DFT results

formula	space group	case	measured	theory	remark	result
monoclinic ordered ScGa₀.₅Al₀.₅O₃	#8	under biaxial strain of +1.2% in the (100) plane	-	DFT (PBEsol)	-	longest distance from O to its first shell of neighbours 2.181 Å; strain normal to the (100) plane -1.079 %
rhombohedral ordered Ga₀.₂Al₀.₈P	#160	-	-	DFT (PBEsol)	-	density 2.710 g/cm³; mean distance to the nearest neighbour 2.364 Å; lattice constant a 3.863 Å; lattice constant c 47.29 Å; mean distance from the P site to its 4 nearest neighbours 2.365 Å
cubic vanadium carbide (VC)	#225	constrained to the TaC lattice	-	DFT (PBE)	without LO-TO splitting	highest zone-center phonon 289 cm-1
4H-SiC	P63mc	+2% biaxial strain in the (11-20) plane, other dimensions held	unstrained SiC (4H, P63mc): electron mass 0.36 m_e (300 K)	DFT (PBE)	-	electron effective mass 0.36 m_e
rhombohedral ordered In₀.₅Ga₀.₅S	#160	-	-	MACE-MPA-0+D3(BJ) (machine-learned potential)	-	elastic constant C44 7.33 GPa; Poisson's ratio (Hill average) 0.221
TaReS4	P-6m2	-	-	r2SCAN+rVV10	-	formation energy -0.87 eV/atom
hexagonal SnMoS₄	#187	-	-	optB88-vdW	-	volume 20.8 Å³/atom
orthorhombic Co₂PtNi	#65	-0.75% uniaxial deformation along [001]	-	DFT (PBEsol)	-	longest distance from Ni to its first shell of neighbours 2.561 Å; mean transverse strain 0.193 %
trigonal ordered Si₀.₅Ge₀.₅	#156	-0.5% uniaxial deformation along [11̄00]	-	PET-OMAD-S (machine-learned potential)	-	lowest optical phonon at the zone centre (negative if imaginary) 59.50 cm⁻¹
GeSi5N8	Pm	-1% uniaxial strain along [010]	-	PET-OMat-S (machine-learned potential)	-	volume 10.9 Å³/atom
rhombohedral ordered ScIn₀.₅Ga₀.₅O₃	#146	+3% uniaxial deformation along [11̄00]	-	r2SCAN+D3(BJ)	-	energy relative to the unstrained cell 6.732 meV/atom; uniaxial stress, positive in tension 6.313 GPa
rhombohedral ordered Ba₀.₅Sr₀.₅O	#166	-	-	MACE-MPA-0 (machine-learned potential)	-	formation energy -2.01 eV/atom
rhombohedral CoNiGe₂Si₂	#166	-	-	SevenNet-l3i5 (machine-learned potential)	-	volume 13.9 Å³/atom
hexagonal ScNbAs₂Cl₂	#187	-	-	DFT (LDA)	-	density of states within about 0.2 eV of the Fermi level 0.662 states/eV per atom
BiSbSe₃	-	sheet	-	DFT (r2SCAN)	-	theoretical band gap 0.91 eV
rhombohedral Co₃SeSn₂Te	#160	-	-	DFT (PBEsol)	-	magnetic moment 0.09 μB/atom
molybdenum ditelluride (MoTe₂)	-	sheet, both in-plane lattice constants changed by +3%	-	DFT (PBEsol)	-	energy relative to the unstrained cell 22.68 meV/atom; mean in-plane stress, positive in tension 3.279 N/m
ceria (CeO₂)	#225	+3% [110]/[001] shear strain	-	RPBE	-	energy relative to the unstrained cell 1.642 meV/atom; shear stress 1.231 GPa
trigonal ordered AlP₀.₂₅As₀.₅Sb₀.₂₅	#156	-	-	DFT (LDA)	-	theoretical smallest direct gap 0.584 eV
FeCo3	Pm-3m	-	-	optB88-vdW	-	magnetic moment 1.82 μB/atom
orthorhombic Zr₂Nb₃CN₄	#71	constrained to the Ti₂Nb₃CN₄ lattice	-	DFT (PBE)	-	theoretical band gap 0.00 eV
TaReSe4	P-3m1	at 6 GPa	-	rev-vdW-DF2	-	density of states within about 0.4 eV of the Fermi level 0.729 states/eV per atom
vacancy-ordered double perovskite K2PtBr6	Fm-3m	-	formation enthalpy -1040 kJ/mol (single crystal, 298 K)	r2SCAN+rVV10	doubtful: it includes the strain energy of another functional's geometry	formation energy -1.33 eV/atom
orthorhombic Si₃GeSn₂	#44	-	-	DFT (r2SCAN)	doubtful	density of states within about 0.2 eV of the Fermi level 0.036 states/eV per atom
YMnAl	P4/nmm	on the lattice of YMnSi	-	PET-OMat-S (machine-learned potential)	-	lowest optical phonon at the zone centre (negative if imaginary) 105.1 cm⁻¹
rock-salt tin telluride	-	under biaxial strain of +2% in the (001) plane	unstrained SnTe (Fm-3m): volume 31.45 Å³/atom (diffraction)	DFT (PBEsol)	-	volume 32.2 Å³/atom
monoclinic CoIr₂GeSi₄	#6	P = 12 GPa	-	DFT (PBE)	-	lattice constant a 5.234 Å; lattice constant b 3.519 Å; lattice constant c 5.891 Å; density 9.617 g/cm³; mean distance to the nearest neighbour 2.348 Å; mean distance from the Ge site to its 6 nearest neighbours 2.532 Å
tetragonal TaIrCo₂	#123	-	-	PET-OMat-S (machine-learned potential)	-	lowest optical phonon at the zone centre (negative if imaginary) 121.6 cm⁻¹
L12 TaCo₃	#221	under biaxial strain of -1.5% in the (110) plane	unstrained TaCo3 (Pm-3m): volume 12.36 Å³/atom (diffraction)	CHGNet 0.3.0 (machine-learned potential)	-	volume 12.0 Å³/atom
Rb2SrPbBr6	P21/c	-	-	PET-OMat-S (machine-learned potential)	-	lowest optical phonon at the zone centre (negative if imaginary) 15.95 cm⁻¹
beta-titanium	-	-	-	DFT (LDA)	doubtful: it includes the strain energy of another functional's geometry	energy relative to the hcp structure 90.95 meV/atom
HfTa2N3	P-3m1	-	-	DFT (PBEsol)	-	density of states within about 0.2 eV of the Fermi level 0.355 states/eV per atom